DFT results

1. CdGeP2 chalcopyrite: DFT (r2SCAN) computed widest gap near the Fermi level 1.235 eV, computed gap between filled and empty levels 1.235 eV; vs observed: band gap 1.8 eV
2. BeCdZnTe3 (#156): DD-PBE0 computed widest gap near the Fermi level 1.841 eV, computed gap between filled and empty levels 1.841 eV
3. Fr2PdSe2 (#71), substitutional arsenic on the selenium site (As_Se), 1 in 14: MN15 computed widest gap near the Fermi level 2.604 eV, computed gap between filled and empty levels 2.604 eV, net spin moment of the cell 1 μB, largest spin moment on one atom 0.367 μB
4. MgZn5Se2Te4 (#156): r²SCAN+D4 computed widest gap near the Fermi level 1.254 eV, computed gap between filled and empty levels 1.254 eV
5. Ta2O5 (#65), substitutional indium on the tantalum site (In_Ta), 1 in 12: hybrid DFT (HSE06) computed widest gap near the Fermi level 3.697 eV, computed gap between filled and empty levels 0.000 eV; vs observed: undoped Ta2O5 (phase not stated): band gap 4.0 eV (approximate)
6. Ba2SrCaTe4 (P2/m), Bi substituting for Te (next to 3 Ba, 2 Ca and 1 Sr), 1 in 16: hybrid DFT (HSE06) computed widest gap near the Fermi level 0.903 eV, computed gap between filled and empty levels 0.735 eV, net spin moment of the cell 1 μB, largest spin moment on one atom 0.341 μB
7. Hg2PCl2 (#12): HSEsol computed widest gap near the Fermi level 2.554 eV, computed gap between filled and empty levels 2.554 eV
8. ordered HfS0.8Se1.2 (#2), substitutional tellurium on the sulfur site (Te_S) (site 2 of 2), 1 in 8: DFT (LDA) computed widest gap near the Fermi level 0.408 eV, computed gap between filled and empty levels 0.408 eV; vs observed: undoped HfS0.8Se1.2 (alloy, CdI2-type layered hexagonal, P-3m1): band gap 1.54 eV (300 K, optical absorption)
9. MgCd5S6 (R3), Sb substituting for S (site 4 of 4), 16.7% Sb: SOGGA computed widest gap near the Fermi level 0.641 eV, computed gap between filled and empty levels 0.000 eV
10. Zn4SSe2Te (#38), neutral native zinc interstitial (Zn_i), 32-atom cell: r²SCAN+D4 computed widest gap near the Fermi level 0.924 eV, computed gap between filled and empty levels 0.924 eV
11. ordered CdSe0.5Te0.5 (#26): evGW0@PBEsol computed widest gap near the Fermi level 1.060 eV, computed gap between filled and empty levels 1.060 eV
12. Zr2TiNi4Sb4 (#121): hybrid DFT (HSE06) computed widest gap near the Fermi level 0.704 eV, computed gap between filled and empty levels 0.704 eV
13. Cu3Ga3Se2Te4 (#9), neutral vacancy on the tellurium sublattice (V_Te) (site 4 of 4), 24-atom cell: hybrid DFT (HSE06) computed widest gap near the Fermi level 0.854 eV, computed gap between filled and empty levels 0.854 eV
14. KN2O2SF5 (#11): HSE06+D3(BJ) computed widest gap near the Fermi level 5.647 eV, computed gap between filled and empty levels 5.647 eV
15. YScGe2O7 (#5), neutral antisite scandium on the germanium sublattice (Sc_Ge), 33-atom cell: hybrid DFT (HSE06) computed widest gap near the Fermi level 4.064 eV, computed gap between filled and empty levels 1.810 eV, net spin moment of the cell 1 μB, largest spin moment on one atom 0.726 μB
16. baddeleyite TiO2: r²SCAN50 computed widest gap near the Fermi level 7.354 eV, computed gap between filled and empty levels 7.354 eV; vs observed: TiO2 (phase not stated): band gap 3.2 eV (pure)
17. Ga5AlN4P2 (#143), substitutional germanium on the nitrogen site (Ge_N) (next to 1 Al and 3 Ga), 1 in 12: CAM-B3LYP computed widest gap near the Fermi level 3.188 eV, computed gap between filled and empty levels 3.188 eV, net spin moment of the cell 1 μB, largest spin moment on one atom 0.219 μB
18. Sn2GeSi9 (#25), neutral antisite silicon on the germanium sublattice (Si_Ge), 48-atom cell: MS-PBEl computed widest gap near the Fermi level 0.324 eV, computed gap between filled and empty levels 0.324 eV
19. ordered In0.8Al0.2N (#8): B3LYP computed widest gap near the Fermi level 1.532 eV, computed gap between filled and empty levels 1.532 eV
20. ZrS2, free-standing 2D crystal: DFT (LDA) computed widest gap near the Fermi level 1.129 eV, computed gap between filled and empty levels 1.129 eV
21. Mg2CdSn3O6 (#1): DFT (LDA) computed widest gap near the Fermi level 1.313 eV, computed gap between filled and empty levels 1.313 eV
22. wurtzite ZnTe (P63mc), P substituting for Te, 1 in 18: PBEsol+D3(BJ) computed widest gap near the Fermi level 1.249 eV, computed gap between filled and empty levels 0.000 eV; vs observed: ZnTe (P63mc): band gap 2.3 eV (nanostructure, micro-photoluminescence of single nanowires at room temperature)
23. ScZn3InO6 (#160): hybrid DFT (HSE06) computed widest gap near the Fermi level 3.043 eV, computed gap between filled and empty levels 3.043 eV
24. Al2SnTe (I-42d), Bi substituting for Sn, 1 in 8: hybrid DFT (HSE06) computed widest gap near the Fermi level 1.338 eV, computed gap between filled and empty levels 0.000 eV